{"formula": "orthorhombic TaCrN2", "sg": "Pmm2, No. 25", "xc": "RPBE", "net spin moment [μB per atom]": 0.10}
{"formula": "tetragonal Ba2SnTiO6", "sg": "P4/mmm, No. 123", "case": "[100], [001] shear strain component = +4.5%", "xc": "DFT (PBE)", "electron effective mass m* [m_e]": 0.38}
{"formula": "monoclinic FeAu2F8", "sg": "P2_1/c, No. 14", "xc": "r2SCAN meta-GGA", "net spin moment [μB per atom]": 0.36}
{"formula": "hexagonal Li2Pt", "sg": "P6/mmm, No. 191", "xc": "DFT-LDA", "remark": "doubtful", "DOS within ~0.2 eV of EF [states/eV per atom]": 0.232}
{"formula": "monoclinic Hg2SO4", "sg": "P2/c, No. 13", "case": "-3% biaxial strain parallel to (001)", "xc": "r2SCAN+D3(BJ)", "maximum first-shell bond length around oxygen [angstrom]": 1.509, "lattice strain perpendicular to the (001) planes [%]": 4.062}
{"formula": "InGaSe2", "sg": "Pm", "xc": "HSE06@PBE", "theoretical Eg (direct) [eV]": 1.091}
{"formula": "monoclinic AlNbO4", "sg": "P2_1/c, No. 14", "xc": "PW91", "remark": "doubtful", "electron effective mass m* [m_e]": 1.18}
{"formula": "ordered ZrSnTe1.5Se2.5", "case": "two-dimensional structure, in the unit cell of Zr2Ti2Te3Se5", "xc": "PW91", "DOS within ~0.2 eV of EF [states/eV per atom]": 0.214}
{"formula": "orthorhombic ordered Al0.5Ga0.5BN2", "sg": "Amm2, No. 38", "xc": "DFT-LDA", "remark": "doubtful: it includes the strain energy of another functional's geometry", "formation energy per atom [eV per atom]": -1.08}
{"formula": "rock-salt GeSe", "sg": "Fm-3m", "xc": "rev-vdW-DF2", "density [g cm⁻³]": 5.615, "mean NN distance [angstrom]": 2.820, "unit cell dimension a [angstrom]": 5.639, "shortest distance between germanium and a neighbouring atom [angstrom]": 2.820, "measured": "a = 5.73 Å (high-temperature cubic B1); GeSe (orthorhombic, Pnma): density = 5.52 g/cm³"}
{"formula": "PaOBr3", "sg": "C2/m", "case": "+2.4% shear strain between [100] and [010]", "xc": "rVV10", "theoretical Eg (direct) [eV]": 1.650}
{"formula": "hexagonal TlIn2", "sg": "P6/mmm, No. 191", "xc": "revPBE", "average volume per atom [Å³/atom]": 30.0}
{"formula": "monoclinic ordered Si0.5Ge2.5P4", "sg": "Pm, No. 6", "xc": "PET-OMat-S (machine-learned potential)", "average volume per atom [Å³/atom]": 23.3}
{"formula": "orthorhombic NaO", "sg": "Immm, No. 71", "case": "-3.6% biaxial (010) strain at constant perpendicular cell length", "xc": "DFT (PBE)", "remark": "without LO-TO splitting", "maximum zone-center phonon frequency (no LO-TO splitting) [cm^-1]": 848, "measured": "unstrained NaO (P-62m): highest zone-centre phonon = 794 cm⁻¹ (powder, Raman)"}
{"formula": "orthorhombic MnFe2NiB2", "sg": "Cmm2, No. 35", "xc": "SevenNet-l3i5 (machine-learned potential)", "average volume per atom [Å³/atom]": 9.1}
{"formula": "hexagonal CaCd9Co2", "sg": "P6/mmm, No. 191", "xc": "DFT (PBE)", "average volume per atom [Å³/atom]": 20.1}
{"formula": "tetragonal CaNb2O6", "sg": "P4_2/mnm, No. 136", "xc": "r2SCAN meta-GGA", "unit cell dimension a [angstrom]": 4.872, "cell length c [angstrom]": 9.578, "density [g cm⁻³]": 4.702, "mean NN distance [angstrom]": 2.020, "shortest center-to-vertex distance in the Nb coordination polyhedron [angstrom]": 1.990, "maximum first-shell bond length around niobium [angstrom]": 2.003, "measured": "CaNb2O6 (Pbcn): density = 4.72 g/cm³"}
{"formula": "rhombohedral GeSi6C7", "sg": "R3m, No. 160", "xc": "GFN1-xTB (tight binding)", "average volume per atom [Å³/atom]": 12.4}
{"formula": "BCT-ZnO", "case": "ε_[001] = -1%, uniaxial", "xc": "DFT (PBE)", "remark": "doubtful", "direction-averaged optical dielectric constant": 5.205, "n∞ (orientational average)": 2.281, "measured": "unstrained ZnO (P63mc): electronic permittivity = 3.7 (optical frequencies); unstrained ZnO (hexagonal, P63mc): refractive index = 2.02 (anisotropic)"}
{"formula": "CsCl-type RuAl", "case": "under 6 GPa pressure", "xc": "r2SCAN meta-GGA", "remark": "without LO-TO splitting", "maximum zone-center phonon frequency (no LO-TO splitting) [cm^-1]": 340}
{"formula": "double perovskite Cs2NaInCl6", "case": "+1.6% biaxial strain parallel to (001)", "xc": "DFT (PBEsol)", "direction-averaged optical dielectric constant": 2.931, "n∞ (orientational average)": 1.712, "birefringence Δn (ne − no)": -0.002}
{"formula": "Au3Sn", "sg": "P-6m2", "case": "at 10 GPa", "xc": "DFT-LDA", "ΔV/V0 [%]": -6.147}
{"formula": "Ti3MoN2", "sg": "Imm2", "case": "-2% biaxial strain in the (100) plane", "xc": "r2SCAN meta-GGA", "remark": "doubtful: the average over energy may be far from the value at the Fermi level itself, and can even change the other way", "DOS within ~0.2 eV of EF [states/eV per atom]": 0.615}
{"formula": "R8 Si", "sg": "R-3", "case": "+1% uniaxial strain along [0001], other dimensions held", "xc": "PET-OMAD-S (machine-learned potential)", "remark": "without LO-TO splitting", "maximum zone-center phonon frequency (no LO-TO splitting) [cm^-1]": 480, "measured": "unstrained Si (diamond, Fd-3m): highest zone-centre phonon = 521 cm⁻¹ (Raman scattering)"}
{"formula": "BiSbSe3", "case": "two-dimensional structure, uniaxial Δa/a0 = +2%, with a the shortest lattice vector", "xc": "r2SCAN+D3(BJ)", "remark": "doubtful", "conduction band minimum below the vacuum level [eV]": 5.13}
{"formula": "SnGeSi8", "sg": "R3m", "case": "+0.75% biaxial strain in the (0001) plane", "xc": "DFT (PBE)", "unit cell dimension a [angstrom]": 3.994, "cell length c [angstrom]": 48.54, "density [g cm⁻³]": 3.091, "mean NN distance [angstrom]": 2.397, "shortest center-to-vertex distance in the Sn coordination polyhedron [angstrom]": 2.523, "maximum first-shell bond length around tin [angstrom]": 2.617}
{"formula": "orthorhombic ordered Ga0.125Al0.875", "sg": "Cmmm, No. 65", "case": "ε_[010] = -2%, uniaxial", "xc": "DFT (PBEsol)", "remark": "doubtful: the k-mesh, or the interpolation on it, may be too coarse", "strain energy [meV per atom]": 1.776, "uniaxial stress (tension positive) [GPa]": -1.899}
{"formula": "anatase (TiO2)", "xc": "mBJ", "electron effective mass m* [m_e]": 0.86, "measured": "electron mass = 1 m_e (anatase, smallest effective mass, slightly oxygen-deficient)"}
{"formula": "cubic RbAu", "sg": "Pm-3m, No. 221", "xc": "DFT-LDA", "average volume per atom [Å³/atom]": 29.5, "measured": "volume = 34.64 Å³/atom (diffraction)"}
{"formula": "orthorhombic HfTiN", "sg": "Cmmm, No. 65", "case": "-1% biaxial strain parallel to (010)", "xc": "DFT (PBE)", "average volume per atom [Å³/atom]": 13.7}
{"formula": "tetragonal GeTiO4", "sg": "P-42_1m, No. 113", "case": "+1.6% biaxial strain parallel to (001)", "xc": "rigid-ion Morse (force field)", "average volume per atom [Å³/atom]": 10.1}
{"formula": "trigonal MgAl2CGe", "sg": "P3m1, No. 156", "case": "under 4.5 GPa pressure", "xc": "BLYP", "average volume per atom [Å³/atom]": 15.7}